First-principles data

Crystal  Space group  Case  Functional  Remark  Result  experiment
2H-Si₀.₅Ge₀.₅  -  -2.25% [11̄00] uniaxial strain, lateral dimensions fixed  PET-MAD-S 1.6 (machine-learned potential)  -  energy relative to the unstrained cell 5.427 meV/atom; uniaxial stress, positive in tension -3.623 GPa  -
BaPbZrSnO6  Pmm2  -  DFT-LDA  -  theoretical smallest direct gap 3.036 eV  -
Ta2Nb3As5  C2/m  at 3 GPa  r2SCAN meta-GGA  -  longest distance from Ta to its first shell of neighbours 2.959 Å; change in volume -2.384 %  -
rhombohedral K₄CdAs₂  R3̄m, No. 166  -  r2SCAN meta-GGA  -  mean electron effective mass 0.26 electron masses  -
monoclinic CoZnO₂  Cm, No. 8  (001)-plane biaxial strain: -0.75%  rigid-ion Morse (force field)  -  volume 11.7 Å³ per atom  -
AlAsO4  P3121  +1% biaxial strain in the (0001) plane  DFT (PBE)  -  theoretical band gap 3.83 eV  -
rhombohedral YAlO₃  R3̄c, No. 167  uniaxial strain ∥ [0001]: +1%  DFT (PBEsol)  -  volume 10.1 Å³ per atom  unstrained YAlO3 (P63/mmc): volume 12.34 Å³/atom (diffraction)
hexagonal ordered GaSe₀.₅S₀.₅  P6₃mc, No. 186  (0001)-plane biaxial strain: -0.5%  HSE06@PBE  -  theoretical smallest direct gap 2.254 eV  -
tetragonal K₃TaO₈  I4̄2m, No. 121  (001)-plane biaxial strain: +0.8%  r2SCAN meta-GGA  -  mean electron effective mass 1.53 electron masses  -
cubic LuHgSn  F4̄3m, No. 216  with the lattice vectors of LuAuSn  optB88-vdW  -  density of states within about 0.2 eV of the Fermi level 0.584 states/eV per atom; mean Fermi velocity 5.979 10⁵ m/s  -
orthorhombic CoNi₃Si₈  Cmmm, No. 65  (001)-plane biaxial strain: +0.5%  DFT (PBEsol)  -  density of states within about 0.4 eV of the Fermi level 0.201 states/eV per atom; energy relative to the unstrained cell 0.633 meV/atom; mean in-plane stress, positive in tension 1.588 GPa  -
rhombohedral BaTi₂HfO₆  R32, No. 155  -  PW91  doubtful: it includes the strain energy of another functional's geometry  formation energy -3.10 eV per atom  -
monoclinic WNbVSi₆  P2, No. 3  uniaxial strain ∥ [001]: -2.4%  SevenNet-l3i5 (machine-learned potential)  -  energy relative to the unstrained cell 4.932 meV/atom; uniaxial stress, positive in tension -4.892 GPa  -
body-centered cubic Mo  -  -  PW91  -  density of states within about 0.2 eV of the Fermi level 0.632 states/eV per atom; mean Fermi velocity 7.863 10⁵ m/s  -
TiNb2MoN4  P3m1  -  DFT (PBEsol)  -  density of states within about 0.2 eV of the Fermi level 0.378 states/eV per atom; shear modulus (Hill average) 213.7 GPa; Young's modulus (Hill average) 528.4 GPa; elastic constant C11 565.2 GPa; elastic constant C12 211.5 GPa; elastic constant C13 180.2 GPa  -
alpha-Nb₂C  Pnma, No. 62  uniaxial strain ∥ [010]: -0.8%  TPSS  -  density of states within about 0.4 eV of the Fermi level 0.409 states/eV per atom  -